Calculated properties

Formula	Symmetry	Case	expt.	Functional	Remark	Result
Ti2BC	C2/m	-	-	r²SCAN	-	atomic volume 10.8 Å^3/atom
CaSrN	P3m1	-	-	vdW-DF-cx	-	density 3.04 g/cc; energy relative to competing phases 18 meV atom⁻¹; DOS at E_F 0.30 per eV per atom
Ti2TcAl	Pmma	-	-	GGA-PBEsol	-	enthalpy of formation -0.51 eV atom⁻¹
Mo4HgCaSr2O16	P-4	-	-	r2SCAN+rVV10	-	total magnetic moment per atom 0.00 Bohr magnetons per atom
Zr15HgPb16O48	P1	-	-	a calculation of effective masses (r2SCAN on HSE06's structure, without spin-orbit coupling)	-	hole effective mass in the lightest direction 0.70 mₑ; highest hole effective mass in any crystal direction 1.56 mₑ; hole density-of-states effective mass 1.21 mₑ; splitting between the top two valence bands at the VBM 0.06 eV; minimum energy spacing between the highest and second-highest valence bands near the band edge 0.01 eV; depth of the highest opposite-spin valence state below the valence band maximum 0.00 eV
strontium carbide	P3121	-	-	r²SCAN	-	compression modulus 47 GPa
Ca4EuO(BO3)3	Cm	-	-	r²SCAN	the magnetic order is undecided	site magnetic moment (max.) 5.93 μ_B; magnetisation μ_0M 0.31 T; lowest energy among non-FM spin configurations, referenced to FM 0.0 meV per magnetic atom
alpha-GeSe	Pnma	-	volume = 22.91 Å³/atom (diffraction)	HSE06+D3	-	atomic volume 23.2 Å^3/atom
TiMnN2	R-3m	-	-	r²SCAN	-	compression modulus 213 GPa
gamma''-Ni3Nb	I4/mmm	-	-	r²SCAN	-	density 9.26 g/cc; energy relative to competing phases 7 meV atom⁻¹; cohesive energy per atom 5.37 eV atom⁻¹; DOS at E_F 0.38 per eV per atom
Rh2InPb3	Fmm2	-	-	r²SCAN	-	modulus of elasticity in shear 36 GPa; elastic modulus (E) 96 GPa
Ir2ScO6	P-31m	-	-	r²SCAN	-	modulus of elasticity in shear 51 GPa; elastic modulus (E) 141 GPa
Al8ZrC7	R-3m	-	-	r2SCAN+rVV10	-	modulus of elasticity in shear 131 GPa; elastic modulus (E) 316 GPa
Tl2Sr4O7	Cmcm	(130) surface	-	r²SCAN	-	IP 4.21 eV
c-Zr3N4	I-43d	neutral N vacancy	-	r²SCAN	-	total magnetic moment difference (cell with one vacancy minus perfect cell) 0.00 μ_B
Hf2Sc6N7	P3m1	-	-	r²SCAN	the magnetic order is undecided	total magnetic moment per atom 0.04 Bohr magnetons per atom
L12 Ni3Fe	-	element: Fe	-	r2SCAN, contact part	-	contact contribution to the magnetic hyperfine field at the Fe site 10.9 T
ZnAgPt2Ba2	P-4m2	-	-	r²SCAN	-	enthalpy of formation -0.55 eV atom⁻¹
NaCl-type strontium telluride(100) slab	-	-	-	r²SCAN	-	IP 4.72 eV
ZrSc3P4	Cmmm	slab: large	-	r²SCAN	-	r²SCAN ΔE_ads(O) 0.24 eV
HfScSb	I4/mmm	-	-	r²SCAN	-	enthalpy of formation -0.74 eV atom⁻¹
YInTiO5	Pnma	-	-	HSE	-	enthalpy of formation -2.87 eV atom⁻¹
AlNaSiSe4	I-4	-	-	HISS	-	band gap calculated with HISS 4.17 eV; calculated HISS minimum direct gap minus fundamental gap 0.06 eV
Sr2ScV2O9	P21/m	-	-	r²SCAN	the magnetic order is undecided	site magnetic moment (max.) 0.75 μ_B; magnetisation μ_0M 0.06 T; lowest energy among non-FM spin configurations, referenced to FM 0.0 meV per magnetic atom
W7PoO24	P-1	-	-	r2SCAN+U	-	energy relative to competing phases 55 meV atom⁻¹
MoZr2C3	C2/m	-	-	r²SCAN	-	atomic volume 12.0 Å^3/atom
Al7Ga6MoSb6As7Se	P1	-	-	r2SCAN+rVV10	the magnetic order is undecided	total magnetic moment per atom 0.00 Bohr magnetons per atom
Zn12Mg4AcNaN12	P312	-	-	r2SCANh	-	atomic volume 11.7 Å^3/atom
Mn3CdTe4	P-43m	-	-	r2SCAN+rVV10	-	atomic volume 31.8 Å^3/atom
Cd3Zn2TeSe4	Imm2	-	-	r2SCAN+rVV10	-	total magnetic moment per atom 0.00 Bohr magnetons per atom
Cd3MgTe4	P-43m	-	-	r2SCAN+rVV10	-	enthalpy of formation -0.64 eV atom⁻¹
cubic perovskite Rh3YB(221) slab	-	-	-	GGA-PBEsol	-	work function Φ 4.23 eV